DFT results

With DFT-PBEsol, we obtain for Cd<sub>5</sub>BeS<sub>3</sub>Te<sub>3</sub> (space group Cm) (biaxial ε<sub>∥</sub> = -3.6%, (001) plane) a CBM effective mass of 0.12 m_0.
With rev-vdW-DF2, we obtain for beta-As2Te3 (space group R-3m) (+1.5% biaxial strain in the (0001) plane) an atomic volume of 28 Å3/atom. In experiments on unstrained As2Te3 (C2/m), the volume is 28.47 Å³/atom (diffraction).
With TM, we obtain for MgZrPd<sub>2</sub> (space group Fm-3m) an atomic volume of 17 Å3/atom.
Calculations on Sr<sub>3</sub>MoSe<sub>6</sub> (space group P2<sub>1</sub>/c) with PET-MAD-S 1.6 (machine-learned potential) yield a lowest optical-branch frequency at the BZ center (negative for an imaginary mode) of -121.8 cm-1.
Calculations on MnAl (manganese aluminum) (space group Pm-3m) (biaxial ε<sub>∥</sub> = -0.5%, (110) plane) with DFT-HSE06 yield a total magnetic moment per atom of 1.8 μ_B/atom.
Calculations on Pt<sub>2</sub>GaSn (space group Fdd2) with DFT-PBEsol yield a Debye temperature derived from elastic moduli of 230.4 K.
Calculations on LaTlTe<sub>2</sub> (space group R-3m) with optB88-vdW yield an atomic volume of 39 Å3/atom.
With HSE06+D3, we obtain for 3R-MoS2 (space group R3m) (+1.5% shear strain between [1-100] and [0001]) a theoretical band gap E<sub>g</sub> of 1.6 eV.
Calculations on NbSbO<sub>5</sub> (space group P4/nmm) with PET-MAD-S 1.6 (machine-learned potential) yield a lowest optical-branch frequency at the BZ center (negative for an imaginary mode) of -98.92 cm-1.
Calculations on ordered In<sub>0.8</sub>Ga<sub>0.2</sub>Sb (space group R-3m) (at 3 GPa) with DFT-PBEsol yield an atomic volume of 25 Å3/atom.
Calculations on ordered Al<sub>4.5</sub>In<sub>1.5</sub>N (space group P-3m1) with WC yield an average DOS within approximately ±0.4 eV of the Fermi level of 0.345 states/eV per atom.
Calculations on Li<sub>2</sub>Ti<sub>3</sub>VO<sub>8</sub> (space group P4<sub>3</sub>32) with DFT-r2SCAN (remark: not the ground state) yield a compression modulus of 132 GPa.
Calculations on Zr2IrNi (space group Amm2) with PET-OMat-S (machine-learned potential) yield a ΔH<sub>f</sub> of -0.7 eV per atom.
Calculations on FePtNi<sub>4</sub> (space group C2/m) with EAM (force field) yield an isotropic shear modulus μ (Hill approximation) of 66.98 GPa, an aggregate Young's modulus Y (VRH) of 179.6 GPa, a Voigt-Reuss-Hill Poisson ratio ν<sub>VRH</sub> of 0.341, a polycrystalline longitudinal sound velocity of 4.824 km s⁻¹, a shear sound speed (polycrystalline) of 2.372 km s⁻¹ and a Debye temperature derived from elastic moduli of 353.5 K.
With DFT-PBEsol, we obtain for Cd<sub>3</sub>MgS<sub>2</sub>Te<sub>2</sub> (space group Pmm2) an orientationally averaged effective hole mass (harmonic average) of 0.255 m_0, an isotropic shear modulus μ (Hill approximation) of 14.52 GPa, an aggregate Young's modulus Y (VRH) of 39.62 GPa, a Voigt-Reuss-Hill Poisson ratio ν<sub>VRH</sub> of 0.364 and a polycrystalline longitudinal sound velocity of 3.716 km s⁻¹.
Calculations on Ni<sub>5</sub>Ge (space group C2/m) with DFT-r2SCAN yield an average DOS within approximately ±0.4 eV of the Fermi level of 1.034 states/eV per atom, a DOS spin polarization near E<sub>F</sub> of -48.42 % and a largest local magnetic moment (spin contribution) of 0.544 μB.
Calculations on MnPtCu<sub>2</sub> (space group I4/mmm) (spiral order, spins rotating in 120° steps) with DFT-PBEsol yield a total magnetic moment per atom of 0.0 μ_B/atom.
With TM, we obtain for HfPdBi (space group P-62m) an average DOS within approximately ±0.2 eV of the Fermi level of 0.778 states/eV per atom.
With SevenNet-0 (machine-learned potential), we obtain for WMoCo<sub>3</sub>Al<sub>3</sub> (space group Pmm2) a ΔH<sub>f</sub> of -0.2 eV per atom.
With DFT-PBEsol, we obtain for Cr<sub>2</sub>N (chromium heminitride) (space group Pbcn) a ΔH<sub>f</sub> of -0.5 eV per atom. Measurements on Cr2N (P-31m) find a formation enthalpy of -25.2 kcal/mol (298 K).
Calculations on BaAu<sub>3</sub>Cu<sub>2</sub> (space group P6/mmm) with MACE-MPA-0 (machine-learned potential) yield a compression modulus of 69 GPa.
Calculations on C4H2N2S4 (space group P21/c) (at 4.5 GPa) with r2SCAN+rVV10 yield an average DOS within approximately ±0.4 eV of the Fermi level of 0.221 states/eV per atom.
Calculations on Sn<sub>6</sub>Ge<sub>5</sub>Si (space group P3m1) (biaxial ε<sub>∥</sub> = -0.8%, (0001) plane) with DFT-PBEsol yield an average DOS within approximately ±0.4 eV of the Fermi level of 0.205 states/eV per atom and a direction-averaged in-plane stress σ<sub>ip</sub> (positive for tension) of -0.783 GPa.
With DFT-r2SCAN, we obtain for Fe6IrGa (space group R-3m) a compression modulus of 180 GPa.